DFT results

Measurements on MgTi2O5 (Cmcm) find a volume of 11.37 Å³/atom (diffraction). With rigid-ion Morse (force field), we obtain for karrooite (MgTi2O5) a volume of 11.7 Å^3/atom. With DFT-PBEsol, we obtain for CsLi2Sb (R-3m) an average electron effective mass of 0.22 m_e. Calculations on HfPt2S6 (C2/m) with optB88-vdW yield a mh* (harmonic average over directions) of 1.427 m_e. Calculations on Zn5S2SeTe2 (R3m) with rMS-RPBEl (remark: doubtful: it includes the strain energy of another functional's geometry) yield a formation energy from the elements of -0.52 eV/atom. Calculations on V2Ni4Al3Ga3 (I4/mmm) with hybrid DFT (HSE06) yield a volume of 12.5 Å^3/atom. Calculations on InGaAl3As5 (Imm2) with DFT (LDA) yield a formation energy from the elements of -0.40 eV/atom. With SevenNet-0 (machine-learned potential), we obtain for LaCr2Si2C (P4/mmm) (+1% [001] uniaxial strain) an elastic strain energy of 0.602 meV/atom and an axial stress under uniaxial loading (tensile positive) of 1.321 GPa. With hybrid DFT (HSE06), we obtain for TiTa2Ru5Al2 (P4/mmm) a formation energy from the elements of -0.87 eV/atom. With DFT (r2SCAN), we obtain for Mo2Ag2Cu (I4mm) (+0.8% [001] uniaxial strain) an a of 2.658 Å, a cell length c of 21.62 Å, a ρ_calc of 10.24 g/cc, a mean NN distance of 2.658 Å, a minimum distance from Cu to its nearest neighbors of 2.658 Å and a maximum first-shell Cu–neighbour separation r_max of 2.750 Å. Calculations on double perovskite Ba2LuSbO6 with SCAN+rVV10 yield a volume of 14.5 Å^3/atom. With DFT-PBEsol, we obtain for MgScPtAu (F-43m) a formation energy from the elements of -0.89 eV/atom. Calculations on VCr3B2 (Fmm2) (-0.8% uniaxial strain along [001]) with DFT (r2SCAN) yield a wavenumber of the lowest-lying optical phonon at the Brillouin zone centre (negative if imaginary) of -168.6 cm⁻¹.